Calculated properties

formula & symmetry & method & result & experiment \\
\hline
cubic aluminium phosphide & - & DFT (r2SCAN) & transverse acoustic velocity 4.70 km s⁻¹; θ$_{D}$ 564 K & Debye temperature = 687 K (300 K) \\
half-Heusler TiCoSb & F-43m & DFT (r2SCAN) & transverse acoustic velocity 3.34 km s⁻¹; θ$_{D}$ 432 K & transverse speed of sound = 3.23 km/s (half-Heusler, ceramic), Debye temperature = 416 K (polycrystal, from elastic constants, from speeds of sound) \\
3C-SiC & F-43m & DFT (r2SCAN) & transverse acoustic velocity 7.96 km s⁻¹; θ$_{D}$ 1185 K & Debye temperature = 1200 K (3C, quoted as acoustic-phonon Debye temperature, approximate); SiC (phase not stated): transverse speed of sound = 7220 m/s (ceramic, sintered plate, average of nine points, ultrasonic pulse-echo) \\
hcp scandium & P6$_{3}$/mmc & DFT (r2SCAN) & transverse acoustic velocity 3.53 km s⁻¹ & transverse speed of sound = 3.07 km/s (polycrystal, transducer transit time) \\